Simulation summary

Q: What does DFT-r2SCAN give for potassium hydrosulfide (KHS) in I4/m, no. 87 (remark: without LO-TO splitting)?
A: The top zone-centre optical mode is 2472 cm^-1.

Q: What does SG4 give for Pt2SSe in P-4m2, no. 115 (-1% strain applied along the [110] axis) (remark: without LO-TO splitting)?
A: The top zone-centre optical mode is 434 cm^-1.

Task: estimate the DFT-r2SCAN result for In2SnS (indium tin sulfide) in I-42d, no. 122 (remark: without LO-TO splitting).
Answer: top zone-centre optical mode 224 cm^-1

Q: What does DFT-PBEsol give for Hg3PbS2Te2 in R3m, no. 160 (remark: doubtful: differences from other cells or methods may come from unequal k-meshes, smearings or other settings; without LO-TO splitting)?
A: The top zone-centre optical mode is 234 cm^-1.

Q: What does DFT-r2SCAN give for intermetallic AgHg2Ga in R3m, no. 160 (remark: without LO-TO splitting)?
A: The top zone-centre optical mode is 142 cm^-1.

Task: estimate the SevenNet-l3i5+D3(BJ) (machine-learned potential) result for Ba2FO3Sc in P4/nmm, no. 129 (remark: without LO-TO splitting).
Answer: top zone-centre optical mode 586 cm^-1

Q: What does DFT-PBEsol give for InGa5AlSb7 in R3m (remark: without LO-TO splitting)?
A: The top zone-centre optical mode is 316 cm^-1.

Task: estimate the PET-OMAD-S (machine-learned potential) result for Cu2S3SeSi in P1, no. 1 (remark: without LO-TO splitting).
Answer: top zone-centre optical mode 483 cm^-1

Q: What does rVV10 give for CrGa2O4 in P-3m1 (remark: without LO-TO splitting)?
A: The top zone-centre optical mode is 541 cm^-1.

Q: What does DFT-PBEsol give for Al4As3P in Pmm2, no. 25 (remark: without LO-TO splitting)?
A: The top zone-centre optical mode is 413 cm^-1.

Task: estimate the BEEF-vdW result for Se3TeZn4 in R3m, no. 160 (remark: without LO-TO splitting).
Answer: top zone-centre optical mode 221 cm^-1

Q: What does DFT-HSE06 give for gadolinium vanadate (GdVO4) in P4/nbm, no. 125 (-2% strain applied along the [110] axis) (remark: without LO-TO splitting)?
A: The top zone-centre optical mode is 852 cm^-1.
When unstrained GdVO4 (I41/a) is measured, the highest zone-centre phonon is 830 cm⁻¹ (Raman).

Task: estimate the PET-OMat-S (machine-learned potential) result for NiAlGa in Amm2 (on the lattice of NiZnGa) (remark: without LO-TO splitting).
Answer: top zone-centre optical mode 374 cm^-1

Q: What does PET-OMat-S+D3(BJ) (machine-learned potential) give for LaScSe3 (lanthanum scandium selenide) in Pnma, no. 62 (remark: without LO-TO splitting)?
A: The top zone-centre optical mode is 270 cm^-1.

Task: estimate the SevenNet-l3i5 (machine-learned potential) result for La2RhGa in Amm2 (remark: doubtful: it relaxed to a cell whose proportions differ from the given one's by over 8%; without LO-TO splitting).
Answer: top zone-centre optical mode 163 cm^-1

Task: estimate the DFT-r2SCAN result for intermetallic BaMg in Pm-3m, no. 221 (remark: without LO-TO splitting).
Answer: top zone-centre optical mode 155 cm^-1